Simulation summary

Within HISS, tetragonal RuTiAl (#107) is found to have a theoretical band gap of 0.00 eV.
tetragonal ZnZr2Ti (#123) was studied in LDA (remark: doubtful: it relaxed to a cell whose proportions differ from the given one's by over 8%), where its density of states within about 0.2 eV of the Fermi level equals 1.007 states/eV per atom and its mean Fermi velocity equals 2.851 10⁵ m/s.
trigonal HfSSe (#156) (+1% (0001) biaxial strain) was studied in r2SCAN+D3(BJ), where its lattice constant a equals 3.727 Å, its lattice constant c equals 24.07 Å, its density equals 6.639 g/cm³, its mean distance to the nearest neighbour equals 2.602 Å, its shortest distance from S to its first shell of neighbours equals 2.549 Å and its longest distance from S to its first shell of neighbours equals 2.563 Å.
Within r2SCAN, tetragonal LuSb2O4Cl (#123) (+2.4% (100) biaxial strain) (remark: doubtful: two programs disagree under PBEsol) is found to have a static dielectric constant of 52.3.
Within r2SCAN+D3(BJ), trigonal TiZrSSe3 (#156) (lattice parameters set to TiMoSSe3 values) is found to have a mean distance to the nearest neighbour of 2.539 Å and a mean distance from the Zr site to its 6 nearest neighbours of 2.623 Å.
FeSi-type ReSi was studied in vdW-DF3-opt2, where its density of states within about 0.2 eV of the Fermi level equals 0.653 states/eV per atom.
Within r2SCAN, zinc-blende MgSe is found to have a static dielectric constant of 6.7.
Within r2SCAN+D3(BJ), rhombohedral YMgNS (#166) is found to have a density of 3.674 g/cm³, a mean distance to the nearest neighbour of 2.360 Å, a lattice constant a of 3.731 Å, a lattice constant c of 35.83 Å and a mean distance from the Mg site to its 4 nearest neighbours of 2.204 Å.
beta-Ti3Au (#223) was studied in HSE06, where its density of states within about 0.4 eV of the Fermi level equals 0.654 states/eV per atom.
wurtzite BP (+0.75% (11-20) biaxial strain) was studied in GFN1-xTB (tight binding), where its lowest optical phonon at the zone centre (negative if imaginary) equals 193.1 cm⁻¹.
Pd3NiZn2 (P4/mmm) was studied in PBEsol, where its net magnetic moment equals 0.11 μB per atom.
rhombohedral Sn2Pb5Si (#160) was studied in SCAN+rVV10 (remark: doubtful: it includes the strain energy of another functional's geometry), where its energy of mixing from SnSi3 and SnPb3 in the R3m structure equals 91.01 meV/atom.
Within LDA, monoclinic Sn2HfSiO8 (#12) is found to have a theoretical band gap of 2.19 eV.
tetragonal Mg2SSe (#122) ((001) in-plane biaxial strain of -3%, no out-of-plane cell relaxation) was studied in PET-OMAD-S+D3(BJ) (machine-learned potential), where its energy relative to the unstrained cell equals 15.89 meV/atom and its mean in-plane stress, positive in tension equals -3.839 GPa.
trigonal TlGeSbCl6 (#149) was studied in PBEsol, where its formation energy equals -0.91 eV per atom.
Within optB88-vdW, Sc2SeS2 (Pm) (remark: doubtful: it includes the strain energy of another functional's geometry) is found to have a formation energy of -2.01 eV per atom.
tetragonal HgHfPd (#129) was studied in PBEsol, where its volume equals 18.7 Å³ per atom.
Zr4IrGa (I422) was studied in PET-OMat-S (machine-learned potential), where its volume equals 20.2 Å³ per atom.
Within mBEEF, monoclinic Cs3RbCu2P2 (#6) ((100) in-plane biaxial strain of -3.6%, no out-of-plane cell relaxation) is found to have a theoretical smallest direct gap of 1.315 eV.
rhombohedral Ca2PAt (#166) was studied in HSE06, where its theoretical band gap equals 2.49 eV.
Within r2SCAN, thortveitite (Sc2Si2O7) (C2/m) (-1.5% biaxial strain in the (100) plane) is found to have a static dielectric constant of 9.7.
Within AM05, monoclinic ZrO2 is found to have a theoretical smallest direct gap of 3.656 eV. In experiments on it, the smallest direct gap is 5.3 eV (monoclinic, electron energy loss spectroscopy).
Y2SH4 (R-3m) was studied in PBEsol, where its mean electron effective mass equals 0.47 electron masses.
cubic TiPdCuIn (#216) was studied in AM05, where its formation energy equals -0.39 eV per atom.